According to MACE-MPA-0+D3(BJ) (machine-learned potential), Cu3NbTe2S2 [Cmm2] has a volume of 22 Å³/atom. At the PW91 level, rhombohedral MgN2Sn [R3m] shows an enthalpy of formation of -0.4 eV atom⁻¹. According to DFT-LDA, 1T-Se2Sn [P-3m1] has a volume of 25 Å³/atom. In experiments on Se2Sn (P-3m1), the volume is 25.73 Å³/atom (diffraction). At the DFT (PBEsol) level, Sr2PbO4-type Cd2O4Sn shows an enthalpy of formation of -1.4 eV atom⁻¹. According to DFT (PBE), Hf2CN [P4/mmm] (+3% biaxial strain in the (100) plane) has a density of states within about 0.2 eV of the Fermi energy of 0.238 states/eV per atom, a mean Fermi velocity ⟨vF⟩ of 8.578 10⁵ m/s and an average in-plane stress (tensile positive) of 15.22 GPa. At the optB88-vdW level, tetragonal Cl4CuK2 [P4/mmm] (remark: not the ground state) shows a net magnetic moment μ of 0.1 μB/atom. According to DFT (PBEsol), orthorhombic LaO3Sc [Pnma] (uniaxial [001] strain of +3%) has a volume of 13 Å³/atom. When unstrained LaO3Sc (Pnma) is measured, the volume is 13.31 Å³/atom (diffraction). According to PET-MAD-S 1.6 (machine-learned potential), a nanosheet of MoSTe (uniaxial strain of +2% parallel to the shortest primitive vector, no Poisson relaxation) has a strain-induced change in total energy of 4.197 meV per atom and a 2D uniaxial stress σ (positive in tension) of 1.976 N/m.